## Cd2Mn3O8 (C2/m, monoclinic)
r2SCAN+U results
calculated VBM–CBM gap: 1.80 eV

## Pb2ZnTeO6 (R-3, rhombohedral)
DFT-HSE06 results
calculated VBM–CBM gap: 2.82 eV

## NaInTe2 (I4/mcm, tetragonal)
an optimally tuned hybrid with spin-orbit coupling results
calculated VBM–CBM gap: 1.57 eV

## B2 NaCl
r2SCAN0 results
calculated VBM–CBM gap: 6.64 eV
measured: NaCl (Fm-3m): band gap 8.97 eV

## Cs2NaTaS4 (Fddd, orthorhombic)
DFT-HSE06 results
calculated VBM–CBM gap: 3.83 eV

## spinel Lu2MgS4
DFT-HSE06 results
calculated VBM–CBM gap: 2.86 eV

## LaPdSbO6 (P312, trigonal), start: r²SCAN
GW (G0W0@r2SCAN) results
calculated VBM–CBM gap: 3.77 eV

## LiAuI2 (P3221, trigonal)
DFT-HSE06 results
calculated VBM–CBM gap: 3.78 eV

## KZnAs (P63/mmc, hexagonal)
DFT-HSE06 results
calculated VBM–CBM gap: 1.16 eV

## RbAgHg2I6 (P1, triclinic)
DFT-HSE06 results
calculated VBM–CBM gap: 2.50 eV

## KYPdSn (F-43m, cubic)
DFT-r2SCAN results
calculated VBM–CBM gap: 0.65 eV

## ZrNb3 (Pm-3n)
DFT-r2SCAN results
calculated VBM–CBM gap: 0.00 eV
measured: Zr0.25Nb0.75 (alloy): band gap 0 eV (metallic, no gap)

## SiAsH6I (Cm, monoclinic)
r2SCAN+D4 results
calculated VBM–CBM gap: 4.63 eV

## CdBeTe2 (Pna21, orthorhombic)
DFT-r2SCAN results
calculated VBM–CBM gap: 2.31 eV

## K2Ni3Te4 (Fmmm, orthorhombic)
DFT-r2SCAN results
calculated VBM–CBM gap: 0.24 eV

## HgI2 (Pa-3, cubic)
DFT-HSE06 results
calculated VBM–CBM gap: 2.78 eV
measured: HgI2 (tetragonal, P42/nmc): band gap 2.13 eV (298 K)

## Hg5O3BrF (P-1)
r2SCAN+rVV10 results
calculated VBM–CBM gap: 1.53 eV

## LaCl3 (P63/mmc, hexagonal)
r2SCAN+rVV10 results
calculated VBM–CBM gap: 3.75 eV
measured: LaCl3 (P63/m): band gap 7.0 eV

## GeO2 (Cmmm, orthorhombic)
an optimally tuned hybrid with spin-orbit coupling results
calculated VBM–CBM gap: 3.72 eV
measured: GeO2 (rutile, P42/mnm): band gap 4.6 eV (single crystal, spectroscopic ellipsometry)

## Cs2LiAsO4 (Cmc21)
DFT-HSE06 results
calculated VBM–CBM gap: 5.82 eV

## Lu2CI2 (P-3m1)
DD-r2SCANH with spin-orbit coupling results
calculated VBM–CBM gap: 1.00 eV

## AgCoSeCl (I212121, orthorhombic)
r2SCANh results
calculated VBM–CBM gap: 2.34 eV

## defect chalcopyrite HgGa2Se4 (I-4, tetragonal)
HSEsol results
calculated VBM–CBM gap: 1.85 eV
measured: band gap 1.95 eV (300 K, unpolarized, optical absorption)

## TlW2ReTe3 (P21/m, monoclinic), spin-restricted
DFT-r2SCAN results
calculated VBM–CBM gap: 0.00 eV

## Cs2NaBi (P63/mmc, hexagonal)
HSEsol results
calculated VBM–CBM gap: 0.61 eV

## ordered Ba0.5Sr0.5CO3 (Pmn21, orthorhombic)
DFT-r2SCAN results
calculated VBM–CBM gap: 5.01 eV

## BaSi2O2N2 (P21, monoclinic)
DFT-r2SCAN results
calculated VBM–CBM gap: 4.41 eV
measured: BaSi2O2N2 (phase not stated): band gap 6.6 eV

## RuBrCl7 (C2, monoclinic)
r2SCAN+rVV10 results
calculated VBM–CBM gap: 0.82 eV

## PrCrGe3 (P63/mmc, hexagonal)
DFT-PBE results
remark: 4f levels left out
calculated VBM–CBM gap: 0.00 eV

## LiBO2 (Pna21)
DFT-PBE results
calculated VBM–CBM gap: 7.80 eV
measured: LiBO2 (P21/c): optical gap 7.56 eV (vacuum-UV transmission cutoff)

## As2O3 (Fdd2, orthorhombic)
DFT-HSE06 results
calculated VBM–CBM gap: 4.64 eV
measured: As2O3 (phase not stated): band gap 4.0 eV

## scheelite-type HfSiO4
DFT-HSE06 results
calculated VBM–CBM gap: 6.75 eV
measured: HfSiO4 (amorphous): band gap 6.0 eV